[PBE0] CdSc4Te7 (space group P-3m1): calculated energy gap = 1.54 eV
[GFN1-xTB (tight binding)] ordered Si0.5Sn0.5 (space group Pmma), -1.2% biaxial strain in the (100) plane (remark: without LO-TO splitting): top zone-centre optical mode = 467 cm⁻¹
[SevenNet-l3i5 (machine-learned potential)] ZrSeS (space group P213): formation energy per atom = -1.16 eV/atom
[r2SCAN+D3(BJ)] metacinnabar (mercury sulfide): formation energy per atom = -0.24 eV/atom; vs measured: formation enthalpy -53.6 kJ/mol (metacinnabar, 298 K)
[DFT (PBEsol)] ruthenium cobalt nickel silicide (RuCo2Ni2Si10) (space group I4mm), -0.75% biaxial strain in the (001) plane: average DOS within approximately ±0.4 eV of the Fermi level = 0.286 states/eV per atom, total energy per atom referenced to zero strain = 0.814 meV/atom, average in-plane stress (tensile positive) = -1.358 GPa
[GFN1-xTB (tight binding)] ordered WSe1.75Te0.25 (space group Pm): calculated lowest direct band-gap energy E_dir = 1.301 eV
[DFT (PBEsol)] ordered Na0.5Li0.5Cl (space group P4/mmm) (remark: doubtful): directional harmonic mean hole mass ⟨1/mh*⟩⁻¹ = 1.229 m_e
[r2SCAN0] PZT 50/50 (Pb2ZrTiO6) (space group Amm2): calculated energy gap = 4.33 eV
[HSE06@PBE] In2GaAlS5O (space group Cm): calculated energy gap = 1.55 eV
[DFT (PBE)] intermetallic NiCu2 (space group Immm) (remark: doubtful): average DOS within approximately ±0.2 eV of the Fermi level = 0.559 states/eV per atom
[DFT (PBEsol)] barium hafnium oxide (Ba3Hf2O7) (space group I4/mmm), at 1.5 GPa: volume = 15.5 A^3/atom
[WC] delafossite copper aluminum oxide (space group R-3m), +1.6% biaxial strain in the (0001) plane: total energy per atom referenced to zero strain = 5.298 meV/atom, average in-plane stress (tensile positive) = 5.255 GPa
[PBE+D3] rhombohedral antimony, +2% biaxial strain in the (0001) plane: volume = 32.1 A^3/atom; vs measured: unstrained Sb (R-3m): volume 30.21 Å³/atom (299 K, diffraction)
[PW91] beta-copper(I) chloride, +1% biaxial strain in the (0001) plane: frequency of the lowest Γ-point optical mode (negative values denote imaginary frequencies) = 43.80 cm⁻¹
[DFT (LDA)] α-lanthanum sulfide, +0.5% biaxial strain in the (001) plane: unit cell dimension a = 7.463 Å, unit-cell parameter b = 4.113 Å, cell parameter along the c axis = 15.44 Å, density = 5.241 g/cm^3, mean NN distance = 2.850 Å, d_min(La–first shell) = 2.835 Å; vs measured: La2S3 (Pnma): a = 7.66, b = 4.22, c = 15.95 Å (diffraction, on the paper's own axes); unstrained La2S3 (orthorhombic, Pnma): density 5 g/cm³
[HSE06@PBE] tungsten molybdenum oxide (W2MoO9) (space group Cmmm), +3% biaxial strain in the (100) plane: calculated lowest direct band-gap energy E_dir = 2.554 eV
[DFT (PBEsol)] intermetallic MgMnCo2Ag2 (space group P21/m): d_min(Mg–first shell) = 2.563 Å, longest Mg bond length in the first coordination shell = 2.762 Å
[DFT (PBE)] Ge2MoCrTe6, freestanding sheet (remark: doubtful): work function φ = 4.19 eV
[DFT (PBE)] indium gallium aluminum nitride (In2GaAlN4) (space group Cm), +2% biaxial strain in the (001) plane, other dimensions held: calculated lowest direct band-gap energy E_dir = 0.597 eV
[DFT (r2SCAN)] TiGeSi2O8 (space group Immm), +2% biaxial strain in the (100) plane: calculated lowest direct band-gap energy E_dir = 2.212 eV
[DFT (LDA)] CrB-type SrSi (space group Cmcm), +2.4% biaxial strain in the (100) plane: average DOS within approximately ±0.2 eV of the Fermi level = 0.393 states/eV per atom
[PET-OMat-S (machine-learned potential)] nickel monosilicide (NiSi) (space group Fm-3m): volume = 13.3 A^3/atom; vs measured: NiSi (Pnma): volume 12.15 Å³/atom (diffraction)
[HSE06@PBE] InGa3Al2N6 (space group P3m1): calculated energy gap = 1.99 eV
[DFT (PBE)] alpha-iron: average DOS within approximately ±0.2 eV of the Fermi level = 0.966 states/eV per atom, Fermi velocity averaged over the Fermi surface = 3.999 10⁵ m/s, spin polarisation near the Fermi level = 46.27 %, shear modulus (VRH average) = 84.32 GPa, VRH Young's modulus = 221.4 GPa, elastic stiffness constant C11 = 287.2 GPa; vs measured: shear modulus 81.6 GPa (bcc), Young's modulus 210 GPa (99% Fe), C11 237 GPa (α, bcc, single crystal, 298 K)
[DFT (PBE)] Ti2NbCAs2 (space group P3m1) (remark: doubtful: it includes the strain energy of another functional's geometry): formation energy per atom = -0.68 eV/atom
[DFT (PBE)] niobium nickel silicide (NbNiSi2) (space group I-4m2): density = 6.338 g/cm^3, mean NN distance = 2.516 Å, unit cell dimension a = 3.559 Å, cell parameter along the c axis = 8.597 Å, ⟨dNN⟩ (Si site, 12-fold coordination) = 2.699 Å
[PET-MAD-S 1.6 (machine-learned potential)] beta-tin-type indium antimonide (space group I-4m2): volume = 27.5 A^3/atom; vs measured: InSb (F-43m): volume 34.12 Å³/atom (diffraction)
[revPBE] B2 TaRu: average DOS within approximately ±0.2 eV of the Fermi level = 1.581 states/eV per atom, Fermi velocity averaged over the Fermi surface = 2.962 10⁵ m/s
[DFT (PBE)] ordered InSb0.25As0.75 (space group P-43m), +3.38% shear strain between [110] and [001]: total energy per atom referenced to zero strain = 3.104 meV/atom, shear stress = 0.979 GPa
[DFT (LDA)] lutetium indium aluminum oxide (LuIn2AlO6) (space group R3) (remark: doubtful): directional harmonic mean hole mass ⟨1/mh*⟩⁻¹ = 3.175 m_e
[r2SCAN+D4] magnesium aluminate (MgAl2O4) (space group Imma), +2.4% biaxial strain in the (010) plane: calculated lowest direct band-gap energy E_dir = 5.415 eV
[DFT (PBE)] cobalt platinum nickel silicide (CoPtNi2Si4) (space group Pm): d_min(Co–first shell) = 2.274 Å, longest Co bond length in the first coordination shell = 2.828 Å